Relaxed structures from a DFT study of Ni on Nb's site in LiNbO3 (R3c)

They can include metastable forms and reference structures, such as a clean host or a free molecule. Learned potentials proposed many of the starting structures, and made any amorphous part.

A periodic cell (Li16Nb15NiO48, charge +2, net moment 5 μB), relaxed in HSE06 with forces of up to 0.21 eV/Å left:
80
Lattice="-5.1376 -8.8986 0 -10.2753 0 0 -5.1376 -2.9662 -9.2559" pbc="T T T"
Li -7.733 -7.434 -9.245
Li -10.29 -2.985 -9.246
Nb -15.397 -5.981 -8.561
Nb -10.26 -5.933 -8.563
Nb -18.034 -10.39 -8.546
Nb -12.882 -10.359 -8.531
O -9.41 -10.627 -7.787
O -14.38 -7.263 -7.656
O -9.242 -7.221 -7.663
O -11.89 -6.233 -7.67
O -14.631 -4.475 -7.717
O -9.723 -4.401 -7.652
O -6.822 -2.886 -7.693
O -14.512 -10.588 -7.645
O -17.392 -8.852 -7.649
O -12.167 -8.937 -7.579
O -6.726 -6.113 -7.626
O -11.901 -2.793 -7.64
Li -10.215 -8.855 -7.14
Li -12.738 -4.556 -7.109
Li -7.865 -4.456 -7.007
Li -15.423 -8.89 -6.935
Ni -5.273 -3.189 -6.794
Nb -12.834 -7.431 -6.214
Nb -7.678 -7.43 -6.24
Nb -10.337 -2.916 -6.232
O -8.311 -5.858 -5.375
O -6.109 -4.392 -5.409
O -16.079 -10.31 -5.339
O -13.848 -8.732 -5.345
O -8.719 -8.687 -5.313
O -11.191 -7.713 -5.322
O -16.337 -7.628 -5.341
O -13.428 -5.867 -5.347
O -11.441 -4.206 -5.348
O -8.723 -3.211 -5.345
O -4.204 -2.564 -5.259
O -5.275 -1.842 -5.253
Li -10.233 -5.901 -4.766
Li -15.349 -5.925 -4.61
Li -7.623 -10.215 -4.455
Li -7.932 -1.546 -4.515
Nb -15.401 -8.868 -3.907
Nb -7.773 -4.487 -3.898
Nb -10.186 -8.771 -3.825
Nb -12.754 -4.574 -3.819
O -11.856 -9.16 -3.105
O -4.216 -4.654 -3.122
O -12.258 -2.948 -3.059
O -7.062 -2.925 -3.135
O -9.255 -1.302 -3.058
O -6.745 -9.119 -3.013
O -14.768 -7.356 -3.034
O -11.83 -5.856 -2.958
O -6.724 -5.75 -3.025
O -9.388 -4.667 -3.019
O -4.093 -1.244 -2.984
O -9.56 -7.316 -2.947
Li -5.115 -2.964 -2.358
Li -12.862 -7.487 -2.263
Li -7.614 -7.422 -2.267
Li -10.286 -2.911 -2.319
Nb -5.145 -5.917 -1.611
Nb -7.678 -1.516 -1.631
Nb -2.565 -1.476 -1.563
Nb -10.246 -5.931 -1.507
O -13.42 -8.856 -0.795
O -8.684 -2.814 -0.758
O -8.332 -8.851 -0.703
O -11.239 -7.244 -0.68
O -6.153 -7.217 -0.734
O -13.777 -6.141 -0.743
O -10.931 -4.406 -0.691
O -5.754 -4.394 -0.739
O -3.551 -2.8 -0.698
O -11.177 -1.708 -0.733
O -6.056 -1.716 -0.736
O -8.609 -6.103 -0.642
Li -15.377 -8.88 -0.252
Li -7.662 -4.398 -0.006

A periodic cell (Li16Nb15NiO48, charge +1, net moment 4 μB), relaxed in HSE06 with forces of up to 0.25 eV/Å left:
80
Lattice="-5.1376 -8.8986 0 -10.2753 0 0 -5.1376 -2.9662 -9.2559" pbc="T T T"
Li -7.714 -7.44 -9.228
Nb -18.025 -10.382 -8.571
Nb -15.411 -5.996 -8.554
Nb -12.88 -10.362 -8.534
Nb -10.248 -5.927 -8.548
O -9.382 -10.655 -7.791
O -14.517 -10.578 -7.656
O -17.39 -8.867 -7.655
O -14.389 -7.283 -7.66
O -9.261 -7.257 -7.68
O -11.893 -6.225 -7.67
O -6.757 -6.174 -7.663
O -14.67 -4.516 -7.656
O -6.806 -2.859 -7.689
O -11.866 -2.801 -7.698
O -12.168 -8.929 -7.592
O -9.691 -4.419 -7.632
Li -10.218 -8.89 -7.141
Li -12.749 -4.543 -7.11
Li -15.442 -8.887 -6.93
Li -7.784 -4.491 -6.883
Ni -5.328 -3.256 -6.699
Nb -12.834 -7.429 -6.215
Nb -7.713 -7.431 -6.23
Nb -10.346 -2.904 -6.248
O -16.091 -10.298 -5.355
O -13.446 -5.873 -5.352
O -8.404 -5.93 -5.38
O -6.28 -4.362 -5.398
O -11.5 -4.165 -5.379
O -13.858 -8.733 -5.348
O -8.731 -8.734 -5.322
O -11.211 -7.746 -5.323
O -16.357 -7.623 -5.336
O -8.765 -3.193 -5.33
O -4.207 -2.521 -5.274
O -5.301 -1.835 -5.208
Li -5.147 -5.845 -4.695
Li -10.161 -5.832 -4.591
Li -7.636 -10.225 -4.471
Li -7.956 -1.53 -4.501
Nb -7.601 -4.463 -4.011
Nb -15.4 -8.851 -3.908
Nb -10.188 -8.793 -3.83
Nb -12.759 -4.566 -3.834
O -11.859 -9.17 -3.105
O -9.345 -4.726 -3.074
O -4.207 -4.64 -3.117
O -12.247 -2.948 -3.052
O -7.084 -2.913 -3.079
O -9.269 -1.3 -3.058
O -6.751 -9.118 -3.017
O -14.746 -7.367 -3.026
O -9.545 -7.349 -2.955
O -11.816 -5.849 -3
O -6.682 -5.773 -3.036
O -4.099 -1.256 -2.968
Li -10.227 -2.98 -2.39
Li -7.61 -7.411 -2.272
Li -5.104 -2.955 -2.328
Li -12.815 -7.473 -2.241
Nb -10.187 -5.881 -1.569
Nb -5.143 -5.917 -1.621
Nb -7.683 -1.52 -1.625
Nb -2.546 -1.474 -1.56
O -13.426 -8.847 -0.806
O -13.767 -6.132 -0.752
O -8.326 -8.844 -0.705
O -11.225 -7.201 -0.741
O -6.139 -7.215 -0.727
O -8.583 -6.098 -0.653
O -10.913 -4.382 -0.732
O -5.749 -4.391 -0.747
O -8.69 -2.805 -0.734
O -3.55 -2.793 -0.695
O -11.18 -1.686 -0.703
O -6.062 -1.71 -0.718
Li -15.366 -8.856 -0.16
Li -10.313 -8.869 -0.017
Li -7.647 -4.403 -0.002

A periodic cell (Li16Nb15NiO48, net moment 5 μB), relaxed in HSE06 with forces of up to 0.12 eV/Å left:
80
Lattice="-5.1376 -8.8986 0 -10.2753 0 0 -5.1376 -2.9662 -9.2559" pbc="T T T"
Li -17.968 -7.404 -9.251
Li -15.427 -11.849 -9.247
Li -12.842 -7.417 -9.25
Li -5.136 -2.958 -9.164
Nb -10.272 -5.928 -8.552
Nb -18.023 -10.368 -8.508
Nb -12.827 -10.412 -8.507
Nb -15.386 -5.896 -8.507
O -14.501 -10.609 -7.653
O -9.348 -10.54 -7.669
O -17.346 -8.831 -7.651
O -9.251 -7.215 -7.664
O -11.902 -6.179 -7.67
O -14.73 -4.426 -7.667
O -9.673 -4.402 -7.662
O -6.744 -2.82 -7.669
O -12.186 -8.889 -7.629
O -14.393 -7.252 -7.649
O -6.758 -6.107 -7.631
O -11.878 -2.792 -7.636
Li -15.41 -8.896 -6.966
Li -10.213 -8.87 -7.008
Li -12.831 -4.513 -7.036
Li -7.761 -4.409 -7.011
Ni -5.137 -2.963 -6.378
Nb -12.856 -7.437 -6.234
Nb -7.679 -7.407 -6.234
Nb -10.297 -2.936 -6.233
O -8.722 -8.68 -5.353
O -8.286 -5.846 -5.35
O -11.352 -4.244 -5.357
O -10.974 -10.426 -5.268
O -16.057 -10.326 -5.344
O -13.856 -8.736 -5.343
O -11.204 -7.696 -5.343
O -16.338 -7.624 -5.335
O -13.44 -5.905 -5.349
O -6.034 -4.287 -5.269
O -8.675 -3.204 -5.347
O -13.823 -3.072 -5.263
Li -7.744 -10.316 -4.615
Li -15.336 -5.921 -4.613
Li -10.268 -5.935 -4.601
Li -7.741 -1.545 -4.618
Nb -15.412 -8.893 -3.91
Nb -10.27 -8.852 -3.884
Nb -12.807 -4.467 -3.886
Nb -7.747 -4.462 -3.884
O -4.213 -4.662 -3.075
O -7.066 -2.918 -3.072
O -4.138 -1.317 -3.071
O -11.894 -9.085 -2.993
O -6.776 -9.129 -3.041
O -14.791 -7.365 -3.036
O -9.62 -7.349 -3.021
O -11.832 -5.782 -3.02
O -6.738 -5.753 -2.992
O -9.373 -4.653 -3.022
O -12.197 -2.954 -2.991
O -9.261 -1.301 -3.038
Li -12.836 -7.411 -2.26
Li -7.707 -7.411 -2.264
Li -10.274 -2.967 -2.259
Li -5.132 -2.967 -2.331
Nb -5.148 -5.935 -1.597
Nb -7.712 -1.467 -1.597
Nb -2.558 -1.478 -1.597
Nb -10.276 -5.926 -1.54
O -13.48 -8.858 -0.708
O -8.342 -8.851 -0.735
O -11.276 -7.246 -0.705
O -6.138 -7.239 -0.709
O -13.778 -6.144 -0.729
O -8.64 -6.134 -0.696
O -10.918 -4.406 -0.701
O -5.761 -4.406 -0.727
O -8.715 -2.789 -0.734
O -3.581 -2.781 -0.726
O -11.216 -1.689 -0.702
O -6.082 -1.701 -0.716

A periodic cell (Li16Nb15NiO48, charge -1, net moment 4 μB), relaxed in HSE06 with forces of up to 0.22 eV/Å left:
80
Lattice="-5.1376 -8.8986 0 -10.2753 0 0 -5.1376 -2.9662 -9.2559" pbc="T T T"
Li -15.426 -11.806 -9.246
Li -7.703 -7.414 -9.237
Li -5.141 -2.968 -9.138
Nb -18.011 -10.382 -8.52
Nb -12.82 -10.413 -8.525
Nb -15.398 -5.927 -8.52
Nb -10.276 -5.909 -8.536
O -14.481 -10.61 -7.664
O -17.352 -8.856 -7.656
O -12.185 -8.881 -7.662
O -14.394 -7.272 -7.664
O -9.261 -7.24 -7.678
O -11.894 -6.171 -7.653
O -14.768 -4.46 -7.652
O -9.63 -4.411 -7.656
O -11.833 -2.79 -7.672
O -9.328 -10.606 -7.62
O -6.77 -6.165 -7.65
O -6.681 -2.783 -7.643
Li -10.205 -8.877 -7.021
Li -15.425 -8.918 -6.939
Li -12.906 -4.378 -6.875
Li -7.585 -4.414 -6.878
Ni -5.116 -3.052 -6.307
Nb -12.857 -7.441 -6.239
Nb -7.72 -7.406 -6.226
Nb -10.277 -2.956 -6.229
O -16.063 -10.343 -5.35
O -13.87 -8.75 -5.362
O -8.743 -8.74 -5.373
O -11.213 -7.744 -5.358
O -11.283 -4.273 -5.37
O -16.359 -7.638 -5.335
O -13.456 -5.953 -5.328
O -8.353 -5.906 -5.347
O -6.181 -4.301 -5.338
O -13.784 -3.249 -5.332
O -8.661 -3.173 -5.329
O -10.986 -10.468 -5.225
Li -5.145 -5.879 -4.684
Li -2.668 -1.531 -4.709
Li -7.789 -1.495 -4.597
Li -10.271 -5.808 -4.54
Nb -12.887 -4.384 -3.96
Nb -7.609 -4.423 -3.952
Nb -15.428 -8.883 -3.907
Nb -10.258 -8.851 -3.881
O -11.807 -5.721 -3.074
O -9.304 -4.675 -3.054
O -4.146 -1.317 -3.051
O -11.895 -9.091 -3
O -6.771 -9.099 -3.015
O -14.771 -7.386 -3.027
O -9.604 -7.371 -3.018
O -6.689 -5.769 -3.02
O -4.203 -4.678 -3.024
O -12.204 -2.907 -3.03
O -7.052 -2.904 -3.02
O -9.261 -1.304 -3.045
Li -10.234 -2.996 -2.355
Li -7.702 -7.378 -2.25
Li -12.796 -7.338 -2.305
Li -5.123 -2.956 -2.295
Nb -10.276 -5.881 -1.617
Nb -5.147 -5.932 -1.6
Nb -7.715 -1.463 -1.591
Nb -2.553 -1.481 -1.6
O -13.494 -8.86 -0.701
O -8.343 -8.859 -0.724
O -6.141 -7.253 -0.719
O -11.293 -7.206 -0.749
O -13.792 -6.149 -0.704
O -8.651 -6.146 -0.713
O -10.915 -4.381 -0.732
O -5.771 -4.413 -0.72
O -8.711 -2.787 -0.727
O -3.583 -2.787 -0.734
O -11.222 -1.683 -0.692
O -6.08 -1.694 -0.701
Li -7.709 -4.476 -0.008

A periodic cell (Li16Nb15NiO48, charge -2, net moment 3 μB), relaxed in HSE06 with forces of up to 0.20 eV/Å left:
80
Lattice="-5.1376 -8.8986 0 -10.2753 0 0 -5.1376 -2.9662 -9.2559" pbc="T T T"
Li -17.972 -7.413 -9.252
Li -5.134 -2.929 -9.092
Nb -12.853 -10.401 -8.552
Nb -17.979 -10.368 -8.549
Nb -15.402 -5.904 -8.516
Nb -10.278 -5.911 -8.544
O -14.504 -10.601 -7.679
O -9.306 -10.566 -7.684
O -12.199 -8.872 -7.682
O -17.332 -8.846 -7.669
O -14.402 -7.256 -7.664
O -9.263 -7.244 -7.688
O -11.896 -6.164 -7.658
O -9.626 -4.416 -7.665
O -11.832 -2.797 -7.681
O -6.741 -2.783 -7.69
O -6.775 -6.15 -7.647
O -14.785 -4.434 -7.65
Li -15.422 -8.91 -6.969
Li -10.216 -8.915 -7.044
Li -7.561 -4.398 -6.892
Li -12.947 -4.326 -6.873
Ni -5.163 -2.939 -6.324
Nb -12.851 -7.441 -6.246
Nb -7.727 -7.411 -6.233
Nb -10.277 -2.968 -6.232
O -16.065 -10.348 -5.356
O -13.865 -8.754 -5.372
O -8.728 -8.759 -5.39
O -11.214 -7.74 -5.373
O -11.254 -4.294 -5.372
O -10.954 -10.463 -5.272
O -16.362 -7.634 -5.339
O -13.462 -5.958 -5.332
O -8.39 -5.94 -5.339
O -6.24 -4.351 -5.303
O -13.706 -3.262 -5.296
O -8.665 -3.168 -5.333
Li -5.142 -5.881 -4.68
Li -2.653 -1.538 -4.72
Li -7.74 -1.514 -4.623
Li -10.275 -5.823 -4.533
Nb -7.57 -4.439 -3.985
Nb -12.909 -4.347 -3.982
Nb -15.422 -8.892 -3.924
Nb -10.264 -8.885 -3.91
O -11.801 -5.742 -3.078
O -9.328 -4.697 -3.051
O -9.263 -1.311 -3.052
O -4.141 -1.336 -3.063
O -11.898 -9.1 -3.013
O -6.768 -9.108 -3.028
O -14.773 -7.394 -3.039
O -9.609 -7.409 -3.042
O -6.7 -5.79 -2.997
O -4.211 -4.684 -3.02
O -12.181 -2.915 -2.999
O -7.062 -2.913 -3.021
Li -10.226 -3.014 -2.363
Li -7.733 -7.374 -2.26
Li -12.766 -7.329 -2.314
Li -5.129 -2.963 -2.312
Nb -10.294 -5.848 -1.67
Nb -5.148 -5.934 -1.606
Nb -7.717 -1.471 -1.607
Nb -2.547 -1.489 -1.611
O -8.356 -8.862 -0.752
O -11.299 -7.213 -0.774
O -13.49 -8.871 -0.715
O -6.136 -7.255 -0.724
O -8.663 -6.155 -0.742
O -13.784 -6.142 -0.728
O -10.918 -4.377 -0.725
O -5.773 -4.414 -0.721
O -8.717 -2.784 -0.726
O -3.581 -2.787 -0.737
O -11.224 -1.671 -0.682
O -6.08 -1.698 -0.71
Li -10.296 -8.823 -0.027
Li -7.727 -4.488 -0.028

A periodic cell (Li16Nb15NiO48, charge +3), relaxed in DD-RSH-CAM with forces of up to 0.23 eV/Å left:
80
Lattice="-5.1376 -8.8986 0 -10.2753 0 0 -5.1376 -2.9662 -9.2559" pbc="T T T"
Li -10.24 -2.984 -9.248
Nb -17.991 -10.387 -8.558
Nb -15.458 -5.973 -8.589
Nb -10.279 -5.908 -8.578
Nb -12.808 -10.378 -8.54
O -14.666 -4.304 -7.845
O -9.439 -10.633 -7.714
O -14.394 -7.17 -7.654
O -9.222 -7.166 -7.675
O -11.879 -6.229 -7.664
O -9.73 -4.397 -7.656
O -6.602 -2.863 -7.706
O -14.418 -10.66 -7.642
O -17.441 -8.86 -7.647
O -12.186 -8.935 -7.586
O -6.71 -6.075 -7.581
O -11.898 -2.755 -7.625
Li -10.22 -8.786 -7.123
Li -12.758 -4.546 -7.09
Li -7.804 -4.408 -7.026
Li -15.412 -8.893 -6.926
Ni -5.072 -3.066 -6.854
Nb -12.852 -7.427 -6.219
Nb -7.724 -7.404 -6.225
Nb -10.304 -2.934 -6.23
O -16.034 -10.33 -5.355
O -13.882 -8.698 -5.357
O -8.81 -8.677 -5.351
O -16.396 -7.648 -5.351
O -11.388 -4.215 -5.356
O -5.8 -4.035 -5.419
O -3.87 -3.074 -5.397
O -11.216 -7.716 -5.316
O -13.41 -5.892 -5.335
O -8.281 -5.835 -5.34
O -8.68 -3.234 -5.336
Li -10.308 -5.885 -4.878
O -5.154 -2.909 -4.895
Li -7.701 -10.277 -4.569
Li -15.329 -5.97 -4.559
Li -7.958 -1.492 -4.499
Nb -15.443 -8.866 -3.911
Nb -10.196 -8.705 -3.809
Nb -12.782 -4.545 -3.849
Nb -7.856 -4.447 -3.842
O -11.853 -9.155 -3.116
O -6.714 -5.68 -3.074
O -4.186 -4.706 -3.058
O -12.285 -2.939 -3.084
O -7.143 -2.903 -3.084
O -4.124 -1.233 -3.077
O -6.781 -9.126 -3.041
O -14.831 -7.356 -3.044
O -9.281 -1.254 -3.035
O -9.577 -7.29 -2.898
O -11.823 -5.785 -2.94
O -9.399 -4.628 -2.922
Li -5.147 -2.952 -2.373
Li -12.914 -7.47 -2.328
Li -7.595 -7.409 -2.296
Li -10.334 -2.848 -2.34
Nb -5.15 -5.889 -1.611
Nb -7.695 -1.484 -1.612
Nb -2.605 -1.477 -1.611
Nb -10.266 -5.922 -1.475
O -13.415 -8.814 -0.793
O -6.198 -7.2 -0.768
O -11.239 -1.751 -0.776
O -8.312 -8.871 -0.698
O -13.834 -6.156 -0.693
O -5.773 -4.393 -0.732
O -3.609 -2.776 -0.745
O -8.713 -2.743 -0.713
O -6.085 -1.7 -0.725
O -11.271 -7.216 -0.629
O -8.664 -6.123 -0.588
O -10.943 -4.4 -0.624
Li -15.408 -8.906 -0.307
Li -2.672 -4.463 -0.026
Li -7.686 -4.368 -0.001

A periodic cell (Li16Nb15NiO48, charge +3), relaxed in DD-RSH-CAM with forces of up to 0.27 eV/Å left:
80
Lattice="-5.1376 -8.8986 0 -10.2753 0 0 -5.1376 -2.9662 -9.2559" pbc="T T T"
Li -12.762 -7.409 -9.226
Li -10.311 -2.968 -9.23
Nb -15.473 -6.137 -8.667
Nb -12.858 -10.391 -8.552
Nb -10.273 -5.897 -8.568
Nb -17.996 -10.314 -8.529
O -6.782 -2.846 -7.799
O -9.347 -10.394 -7.732
O -17.35 -8.776 -7.654
O -14.409 -7.263 -7.661
O -9.188 -7.138 -7.668
O -14.465 -4.546 -7.712
O -9.726 -4.391 -7.651
O -14.503 -10.619 -7.646
O -12.212 -8.909 -7.612
O -11.85 -6.25 -7.645
O -6.654 -6.02 -7.563
O -11.892 -2.733 -7.627
Li -10.243 -8.741 -7.187
Li -7.807 -4.441 -7.163
Li -12.621 -4.59 -6.998
Ni -5.077 -3.004 -6.975
Li -15.442 -8.894 -6.937
Nb -10.311 -2.884 -6.258
Nb -12.861 -7.477 -6.23
Nb -7.689 -7.4 -6.225
O -13.41 -5.91 -5.363
O -11.396 -4.219 -5.388
O -16.065 -10.32 -5.335
O -13.872 -8.728 -5.33
O -8.759 -8.648 -5.325
O -11.204 -7.762 -5.338
O -16.359 -7.628 -5.325
O -8.265 -5.817 -5.349
O -5.908 -3.884 -5.262
O -8.711 -3.203 -5.321
O -3.942 -3.033 -5.228
Li -10.275 -5.876 -5.124
O -5.065 -3.201 -4.557
Li -7.776 -10.263 -4.519
Li -15.287 -6.093 -4.518
Li -7.993 -1.532 -4.459
Nb -15.456 -8.883 -3.913
Nb -12.715 -4.563 -3.858
Nb -10.209 -8.692 -3.807
Nb -7.871 -4.431 -3.848
O -11.844 -9.13 -3.064
O -6.691 -5.639 -3.081
O -4.117 -4.792 -3.056
O -12.267 -2.964 -3.05
O -7.183 -2.877 -3.057
O -4.133 -1.229 -3.093
O -6.782 -9.136 -3.015
O -14.843 -7.394 -3.016
O -11.787 -5.837 -2.994
O -9.29 -1.256 -3.013
O -9.527 -7.284 -2.921
O -9.41 -4.605 -2.932
Li -10.312 -2.864 -2.381
Li -12.911 -7.421 -2.264
Li -7.593 -7.391 -2.288
Li -5.171 -2.87 -2.268
Nb -5.138 -5.873 -1.623
Nb -7.723 -1.469 -1.588
Nb -2.594 -1.464 -1.597
Nb -10.257 -5.973 -1.53
O -8.367 -8.85 -0.75
O -6.209 -7.173 -0.791
O -3.62 -2.767 -0.75
O -13.469 -8.832 -0.734
O -11.264 -7.237 -0.695
O -13.787 -6.143 -0.749
O -8.667 -6.082 -0.65
O -11.006 -4.423 -0.676
O -5.748 -4.383 -0.721
O -8.756 -2.747 -0.708
O -11.244 -1.714 -0.723
O -6.104 -1.707 -0.711
Li -15.485 -8.826 -0.573
Li -2.721 -4.466 -0.072

A periodic cell (Li16Nb15NiO48, charge +2, net moment 3 μB), relaxed in DD-RSH-CAM with forces of up to 0.15 eV/Å left:
80
Lattice="-5.1376 -8.8986 0 -10.2753 0 0 -5.1376 -2.9662 -9.2559" pbc="T T T"
Li -7.729 -7.432 -9.251
Li -10.29 -2.99 -9.254
Nb -12.871 -10.36 -8.552
Nb -10.264 -5.935 -8.565
Nb -18.044 -10.383 -8.542
Nb -15.393 -5.954 -8.541
O -9.424 -10.595 -7.791
O -6.747 -2.949 -7.798
O -9.232 -7.196 -7.661
O -11.88 -6.254 -7.67
O -14.709 -4.442 -7.734
O -9.745 -4.408 -7.65
O -14.471 -10.63 -7.647
O -12.176 -8.975 -7.567
O -17.413 -8.859 -7.642
O -14.365 -7.24 -7.649
O -6.718 -6.137 -7.615
O -11.911 -2.77 -7.627
Li -10.208 -8.819 -7.134
Li -12.779 -4.559 -7.133
Li -15.414 -8.895 -6.954
Li -7.857 -4.469 -7.028
Ni -5.296 -3.08 -6.786
Nb -12.838 -7.429 -6.214
Nb -7.674 -7.421 -6.239
Nb -10.344 -2.926 -6.23
O -8.293 -5.86 -5.365
O -6.132 -4.316 -5.404
O -16.049 -10.314 -5.341
O -13.853 -8.712 -5.339
O -8.727 -8.662 -5.311
O -11.205 -7.733 -5.319
O -16.351 -7.64 -5.333
O -13.406 -5.875 -5.34
O -11.443 -4.2 -5.344
O -8.747 -3.231 -5.337
O -4.228 -2.575 -5.307
O -5.257 -1.833 -5.235
Li -10.231 -5.907 -4.77
Li -15.361 -5.91 -4.626
Li -7.598 -10.204 -4.465
Li -7.949 -1.538 -4.504
Nb -15.396 -8.862 -3.904
Nb -7.778 -4.483 -3.892
Nb -10.177 -8.771 -3.82
Nb -12.744 -4.586 -3.814
O -11.831 -9.174 -3.091
O -4.193 -4.674 -3.113
O -12.268 -2.961 -3.065
O -7.094 -2.926 -3.122
O -6.729 -9.136 -3.018
O -14.786 -7.358 -3.032
O -6.715 -5.726 -3.026
O -9.375 -4.681 -3.002
O -9.245 -1.277 -3.049
O -4.072 -1.237 -2.996
O -9.572 -7.327 -2.935
O -11.812 -5.843 -2.941
Li -5.123 -2.966 -2.366
Li -12.861 -7.493 -2.268
Li -7.604 -7.424 -2.291
Li -10.279 -2.913 -2.324
Nb -5.14 -5.918 -1.611
Nb -7.683 -1.51 -1.621
Nb -2.566 -1.491 -1.572
Nb -10.251 -5.932 -1.495
O -13.408 -8.857 -0.782
O -6.162 -7.2 -0.751
O -11.192 -1.757 -0.756
O -8.31 -8.869 -0.705
O -11.244 -7.231 -0.667
O -13.783 -6.153 -0.743
O -10.907 -4.428 -0.673
O -5.737 -4.403 -0.733
O -8.685 -2.793 -0.746
O -3.564 -2.785 -0.698
O -6.071 -1.732 -0.731
O -8.616 -6.133 -0.619
Li -15.399 -8.914 -0.22
Li -7.668 -4.396 -0.016

A periodic cell (Li16Nb15NiO48, charge +2, net moment 5 μB), relaxed in DD-RSH-CAM with forces of up to 0.11 eV/Å left:
80
Lattice="-5.1376 -8.8986 0 -10.2753 0 0 -5.1376 -2.9662 -9.2559" pbc="T T T"
Li -7.731 -7.432 -9.25
Li -10.292 -2.989 -9.252
Nb -18.029 -10.386 -8.552
Nb -15.397 -5.976 -8.556
Nb -10.263 -5.935 -8.564
Nb -12.876 -10.38 -8.521
O -9.407 -10.631 -7.795
O -14.375 -7.243 -7.654
O -9.236 -7.199 -7.662
O -11.883 -6.246 -7.672
O -14.669 -4.456 -7.724
O -9.747 -4.407 -7.651
O -6.805 -2.882 -7.702
O -14.499 -10.611 -7.642
O -17.416 -8.859 -7.647
O -12.19 -8.945 -7.581
O -6.712 -6.129 -7.625
O -11.906 -2.774 -7.636
Li -10.219 -8.84 -7.156
Li -12.752 -4.56 -7.129
Li -7.871 -4.456 -7.031
Li -15.422 -8.892 -6.941
Ni -5.248 -3.137 -6.798
Nb -12.833 -7.435 -6.217
Nb -7.679 -7.423 -6.239
Nb -10.341 -2.922 -6.23
O -8.29 -5.856 -5.374
O -6.089 -4.349 -5.413
O -16.058 -10.318 -5.337
O -13.858 -8.71 -5.343
O -8.724 -8.661 -5.309
O -11.204 -7.731 -5.32
O -16.354 -7.644 -5.342
O -13.403 -5.878 -5.34
O -11.45 -4.192 -5.348
O -8.742 -3.229 -5.339
O -5.248 -1.832 -5.255
O -4.207 -2.576 -5.244
Li -10.228 -5.905 -4.779
Li -15.348 -5.923 -4.614
Li -7.616 -10.209 -4.458
Li -7.949 -1.546 -4.513
Nb -15.401 -8.865 -3.911
Nb -7.779 -4.491 -3.895
Nb -10.187 -8.775 -3.826
Nb -12.744 -4.579 -3.813
O -11.838 -9.173 -3.097
O -4.194 -4.678 -3.117
O -12.269 -2.96 -3.055
O -7.09 -2.932 -3.134
O -9.248 -1.278 -3.055
O -6.733 -9.135 -3.017
O -14.79 -7.361 -3.03
O -6.719 -5.731 -3.024
O -9.371 -4.687 -3.008
O -4.081 -1.228 -2.989
O -9.581 -7.327 -2.938
O -11.814 -5.837 -2.941
Li -5.116 -2.968 -2.365
Li -12.864 -7.486 -2.267
Li -7.611 -7.424 -2.274
Li -10.282 -2.908 -2.319
Nb -5.146 -5.92 -1.61
Nb -7.677 -1.512 -1.631
Nb -2.569 -1.478 -1.564
Nb -10.241 -5.936 -1.493
O -13.4 -8.857 -0.793
O -8.689 -2.794 -0.757
O -8.315 -8.86 -0.705
O -11.248 -7.229 -0.67
O -6.162 -7.202 -0.735
O -13.79 -6.157 -0.741
O -10.902 -4.412 -0.675
O -5.735 -4.399 -0.738
O -3.563 -2.781 -0.693
O -11.193 -1.729 -0.74
O -6.071 -1.734 -0.733
O -8.622 -6.128 -0.628
Li -15.391 -8.887 -0.265
Li -7.666 -4.396 -0.016

A periodic cell (Li16Nb15NiO48, charge +1), relaxed in DD-RSH-CAM with forces of up to 0.15 eV/Å left:
80
Lattice="-5.1376 -8.8986 0 -10.2753 0 0 -5.1376 -2.9662 -9.2559" pbc="T T T"
Li -17.985 -7.445 -9.252
Nb -18.061 -10.417 -8.539
Nb -12.835 -10.401 -8.52
Nb -15.418 -5.941 -8.545
Nb -10.252 -5.93 -8.549
O -9.427 -10.74 -7.699
O -14.481 -10.626 -7.66
O -14.386 -7.215 -7.651
O -9.268 -7.238 -7.668
O -11.887 -6.216 -7.669
O -6.754 -6.217 -7.681
O -11.885 -2.792 -7.681
O -6.719 -2.841 -7.67
O -17.442 -8.911 -7.64
O -12.206 -8.926 -7.592
O -14.827 -4.429 -7.625
O -9.703 -4.429 -7.63
Li -10.216 -8.907 -7.056
Li -12.802 -4.54 -7.087
Li -15.434 -8.899 -6.962
Li -7.669 -4.472 -6.933
Ni -5.266 -3.087 -6.588
Nb -12.836 -7.424 -6.225
Nb -7.709 -7.42 -6.24
Nb -10.322 -2.919 -6.245
O -6.223 -4.247 -5.517
O -16.054 -10.308 -5.367
O -13.424 -5.858 -5.357
O -8.337 -5.904 -5.383
O -11.462 -4.164 -5.37
O -13.866 -8.692 -5.345
O -8.74 -8.698 -5.327
O -11.225 -7.743 -5.327
O -16.374 -7.635 -5.346
O -8.758 -3.184 -5.312
O -4.126 -2.71 -5.276
O -5.249 -1.927 -5.246
Li -5.142 -5.803 -4.781
Li -7.653 -10.271 -4.583
Li -10.178 -5.843 -4.64
Li -7.93 -1.494 -4.493
Nb -7.629 -4.43 -4.006
Nb -15.414 -8.852 -3.906
Nb -10.186 -8.813 -3.857
Nb -12.777 -4.555 -3.845
O -11.851 -9.185 -3.108
O -6.653 -5.719 -3.088
O -9.28 -4.728 -3.066
O -4.174 -4.688 -3.052
O -12.263 -2.947 -3.068
O -7.102 -2.921 -3.066
O -9.263 -1.278 -3.053
O -6.75 -9.123 -3.025
O -14.778 -7.384 -3.01
O -9.598 -7.372 -2.957
O -11.8 -5.795 -2.996
O -4.093 -1.25 -2.983
Li -10.233 -2.968 -2.398
Li -5.114 -2.962 -2.403
Li -12.824 -7.47 -2.263
Li -7.617 -7.397 -2.307
Nb -5.147 -5.916 -1.616
Nb -7.681 -1.502 -1.616
Nb -2.563 -1.486 -1.58
Nb -10.207 -5.902 -1.539
O -13.424 -8.85 -0.777
O -8.304 -8.871 -0.694
O -11.261 -7.182 -0.705
O -6.173 -7.206 -0.736
O -13.82 -6.174 -0.694
O -10.874 -4.391 -0.718
O -5.751 -4.406 -0.739
O -8.691 -2.758 -0.704
O -3.564 -2.781 -0.701
O -11.204 -1.721 -0.722
O -6.078 -1.712 -0.718
O -8.617 -6.135 -0.64
Li -15.411 -8.894 -0.098
Li -10.292 -8.871 -0.024
Li -7.67 -4.409 -0.009
